According to GLLB-SC, Cu2Ga4S6IBr in P1 (at 6 GPa) has a computed min. direct gap of 2.523 eV.

According to PBE0, NaLiWO4 in I-4 has a cell volume per atom of 16 Å^3/atom.

At the TASK level, tetragonal Ti₂Rh₂In in P4/mbm, No. 127 shows a N(E) within ~0.2 eV of E_F of 0.683 states/eV per atom.

At the MS-PBEl level, ZrPt2Se6 in P-31m (remark: doubtful) shows a conduction-band effective mass of 0.82 m_e.

At the DFT-PBEsol level, tetragonal Ga₅P₂AsSb₂ in I4̄m2, No. 119 (-3% biaxial strain in the (001) plane) (remark: doubtful: the gap is so narrow that the bands may be inverted) shows a conduction-band effective mass of 0.04 m_e.

At the bond-order (force field) level, ZnTe (+1.12% shear strain between [110] and [001]) shows an energy difference ΔE with respect to the unstrained lattice of 0.284 meV/atom and a shear stress of 0.296 GPa.

According to DFT-HSE06, rhombohedral RuGaCl₆ in R3̄, No. 148 (+3% biaxial strain in the (0001) plane, other dimensions held) has a max. atomic spin moment m_s of 0.818 μ_B, an energy difference ΔE with respect to the unstrained lattice of 9.011 meV/atom and a half-trace of the in-plane stress tensor (compression negative) of 2.100 GPa.

According to r2SCAN+D3(BJ), orthorhombic SbF₃ in Ama2, No. 40 (remark: doubtful: two programs disagree under rev-vdW-DF2) has a cell volume per atom of 15 Å^3/atom. In the lab, it shows a volume of 16.76 Å³/atom (diffraction).

At the DFT-PBEsol level, orthorhombic Hf₂Zr₄FeSn₂ in Amm2, No. 38 shows a K_0 of 120 GPa.

At the MACE-MPA-0 (machine-learned potential) level, tetragonal Pd₂InSn in P4/mmm, No. 123 shows a formation energy from the elements of -0.3 eV/atom.

According to DFT-PBEsol, ScCu2Zn in Fm-3m has an elastic stiffness constant C44 of 49.04 GPa, a Poisson's ratio (Hill) of 0.364, a longitudinal wave velocity of the polycrystalline aggregate of 4.769 km/s, an aggregate shear-wave velocity V_S of 2.204 km/s and a Debye temperature derived from elastic moduli of 305.4 K.

At the PBEsol+SOC level, tetragonal LaAgOSe in P4/nmm, No. 129 shows a conduction-band effective mass of 0.23 m_e.

At the DFT-r2SCAN level, NaRa2ReO6 in Fm-3m shows a formation energy from the elements of -2.5 eV/atom.

According to PET-MAD-S 1.6 (machine-learned potential), orthorhombic InVO₄ in Cmcm, No. 63 (+2% biaxial strain in the (001) plane) has an energy difference ΔE with respect to the unstrained lattice of 6.009 meV/atom and a half-trace of the in-plane stress tensor (compression negative) of 3.500 GPa.

According to DFT-HSE06, trigonal Pb₃S₂Te in P3̄m1, No. 164 (P-3m1 order with 17% unlike pairs) has a total energy with respect to the P3̄m1 configuration with 33% unlike-atom pairs of 0.657 meV/atom.

At the PET-OMAD-S (machine-learned potential) level, tetragonal Ag₅Cu₃ in I4mm, No. 107 (remark: without LO-TO splitting) shows a highest-frequency Γ mode without LO–TO splitting of 215 cm^-1.

According to DFT-PBEsol, Ti2TaNbCo12 in P4/mmm has a cell volume per atom of 11 Å^3/atom.

According to DFT-r2SCAN, K4InBrCl4 in Cm (+2.4% biaxial strain in the (001) plane, other dimensions held) has a mean nearest-neighbour distance of 3.174 Å, a minimum first-shell coordination distance d_min of In of 3.200 Å and a first-shell In bond distance (max.) of 3.322 Å.

At the DD-r2SCANH level, trigonal Ca₄TaNbO₉ in P3c1, No. 158 shows a computed band gap of 6.8 eV.

According to DFT-r2SCAN, monoclinic HfZrVN₂ in Cm, No. 8 has a cell volume per atom of 13 Å^3/atom.

At the LDA (VWN) level, hexagonal ZrCo₅ in P6/mmm, No. 191 shows a total magnetic moment per atom of 0.9 μB/atom.

According to DFT-HSE06, Mg3TaO4 in Cmmm (remark: doubtful: it includes the strain energy of another functional's geometry) has a formation energy from the elements of -2.2 eV/atom.

According to DFT-r2SCAN, tetragonal LiFeSe₂ in I4̄2d, No. 122 (remark: not the ground state; doubtful: it relaxed to a cell whose proportions differ from the given one's by over 8%) has a total magnetic moment per atom of 1.2 μB/atom.

At the rev-vdW-DF2 level, tetragonal Ba₄Sb₂S in I4/mmm, No. 139 shows a hole effective mass (harmonic mean over directions) of 0.477 m_e.

According to DFT-r2SCAN, tetragonal KCoF₃ in P4/mmm, No. 123 has a lattice constant a of 4.019 Å, a cell length c of 4.061 Å, a density ρ of 3.924 g/cm^3, a mean nearest-neighbour distance of 2.180 Å, a minimum first-shell coordination distance d_min of K of 2.842 Å and a first-shell K bond distance (max.) of 2.857 Å. In experiments on KCoF3 (perovskite, Pm-3m), the density is 3.82 g/cm³.

At the PET-OMat-S (machine-learned potential) level, tetragonal BaMg₂Cd₃ in P4/mmm, No. 123 shows a K_0 of 30 GPa.

According to PET-OMat-S (machine-learned potential), rhombohedral Zr₄MoN₅ in R3̄m, No. 166 has a formation energy from the elements of -1.5 eV/atom.

At the DFT-PBEsol level, tetragonal Mn₂Pd₃Al in P4mm, No. 99 (spins alternating (101) planes) shows a N(E) within ~0.4 eV of E_F of 0.543 states/eV per atom, a max. atomic spin moment m_s of 3.578 μ_B and an energy difference ΔE with respect to the ferromagnetically initialised state of -172.1 meV per Mn atom.

According to MEAM (force field), L10 CoPt in P4/mmm, No. 123 (-0.75% biaxial strain in the (001) plane) has an energy difference ΔE with respect to the unstrained lattice of 1.506 meV/atom and a half-trace of the in-plane stress tensor (compression negative) of -2.411 GPa.

At the DFT-PBEsol level, cubic Cs₂AgBiBr₆ in Fm3̄m, No. 225 (+2.4% biaxial strain in the (001) plane) shows a conduction-band effective mass of 0.28 m_e.

According to DFT (LDA), Rb2CoF4 in I4/mmm (spins ferromagnetic) has a total magnetic moment per atom of 0.4 μB/atom.

At the DFT-HSE06 level, monoclinic Sr₂Hf₂ZrO₈ in C2/m, No. 12 shows a computed min. direct gap of 5.939 eV.